cubic Laves phase CaRh2, at 10 GPa by GGA-PBE -> mean density of states in a window of roughly ±0.2 eV centred on E_F 1.009 states/eV per atom
Re [P63/mmc], +2% uniaxial strain along [0001] by GGA-PBEsol -> atomic volume 14.7 A^3/atom
rhombohedral ordered Cs0.5Na0.5F [R-3m], +1% biaxial strain in the (0001) plane by HSE06@PBE -> computed minimum direct energy gap 7.463 eV
Mg2Cu3Ag [R-3m] by r2SCAN+D4 (remark: doubtful: it includes the strain energy of another functional's geometry) -> E_f -0.05 eV per atom
trigonal C2Si2SnTa [P3m1] by PET-OMat-S (machine-learned potential) -> atomic volume 14.4 A^3/atom
tetragonal Co3Pd2Pt2 [I4/mmm] by GGA-PBE -> density 13.60 g/cm³, ⟨d_NN⟩ 2.584 angstrom, cell length a 2.708 angstrom, unit cell dimension c 25.97 angstrom, mean bond length between the Pd site and its 12 nearest neighbours 2.789 angstrom
ilmenite-type SnMnO3 [R-3], at 2.5 GPa by revPBE -> atomic volume 12.6 A^3/atom; vs measured: SnMnO3 (R-3) at ambient pressure: volume 12.02 Å³/atom (diffraction)
tetragonal hafnium orthosilicate (HfSiO4) [I41/amd] by GGA-PBE (remark: doubtful) -> average electron effective mass 3.28 mₑ
Sr2Mn2CuO5 [C2/m] by PBE+U -> atomic volume 13.7 A^3/atom
MoSTe [R3m] by PBE+D3(BJ) -> G_H 40.47 GPa, VRH-averaged elastic modulus E 99.02 GPa, C11 180.3 GPa, C12 42.21 GPa, C13 21.81 GPa
orthorhombic MoWZr [Imma] by r²SCAN -> mean density of states in a window of roughly ±0.2 eV centred on E_F 0.461 states/eV per atom
rhombohedral ClHLi2 [R-3m], +3% uniaxial strain along [1-100] by r²SCAN -> energy difference ΔE with respect to the unstrained lattice 1.089 meV atom⁻¹, uniaxial stress σ (positive in tension) 0.811 GPa
monoclinic ordered AlP0.5As0.5 [Cm], +1.6% biaxial strain in the (001) plane by GFN1-xTB (tight binding) -> energy difference ΔE with respect to the unstrained lattice 4.661 meV atom⁻¹, avg. in-plane stress (+ = tension) 2.107 GPa
tetragonal Cd4PbS4Se [I-4m2] by SevenNet-l3i5+D3(BJ) (machine-learned potential) -> E_f -0.59 eV per atom
Hg2SSe [P3m1] by GGA-PBE (remark: doubtful) -> G_H 13.77 GPa, VRH-averaged elastic modulus E 37.51 GPa, C11 64.55 GPa, C12 39.92 GPa, C13 30.89 GPa, C33 76.90 GPa
orthorhombic BaCuF4 [Cmc21] by GGA-PBE -> cell length a 4.295 angstrom, unit-cell parameter b 14.65 angstrom, unit cell dimension c 5.806 angstrom, density 5.033 g/cm³, ⟨d_NN⟩ 2.123 angstrom, minimum first-shell distance around Cu 1.980 angstrom; vs measured: a = 4.476, b = 13.972, c = 5.551 Å (on the paper's own axes)
LiOH [R3m], -1.5% uniaxial strain along [0001] by GGA-PBEsol -> energy difference ΔE with respect to the unstrained lattice 0.750 meV atom⁻¹, uniaxial stress σ (positive in tension) -1.535 GPa
orthorhombic MoNb [Cmmm] by GGA-PBE -> cell length a 3.230 angstrom, unit-cell parameter b 4.602 angstrom, unit cell dimension c 4.528 angstrom, density 9.320 g/cm³, ⟨d_NN⟩ 2.781 angstrom, minimum first-shell distance around Nb 2.781 angstrom
tetragonal GaN5Sc2Y2 [I4/mmm], -0.5% uniaxial strain along [100] by PET-MAD-S 1.6 (machine-learned potential) -> energy difference ΔE with respect to the unstrained lattice 0.291 meV atom⁻¹, uniaxial stress σ (positive in tension) -1.486 GPa
orthorhombic Co2MoSi2Ti [Pmn21] by GGA-PBEsol (remark: doubtful: it includes the strain energy of another functional's geometry) -> E_f -0.73 eV per atom
monoclinic Hf3S2Se2Te2 [C2/m] by rev-vdW-DF2 -> E_f -1.28 eV per atom
SrAg4PSb [R3m], -3% biaxial strain in the (0001) plane, other dimensions held by GGA-PBEsol -> mean density of states in a window of roughly ±0.2 eV centred on E_F 0.192 states/eV per atom, energy difference ΔE with respect to the unstrained lattice 25.94 meV atom⁻¹, avg. in-plane stress (+ = tension) -7.105 GPa
LaRu3Si2 [P6/mmm], -3% uniaxial strain along [0001] by MACE-MPA-0 (machine-learned potential) -> energy difference ΔE with respect to the unstrained lattice 5.568 meV atom⁻¹, uniaxial stress σ (positive in tension) -3.639 GPa
tetragonal Cu3Pd2 [P4/mmm], +2.25% shear strain between [110] and [001] by LDA -> energy difference ΔE with respect to the unstrained lattice 2.280 meV atom⁻¹, shear component of the stress tensor 2.594 GPa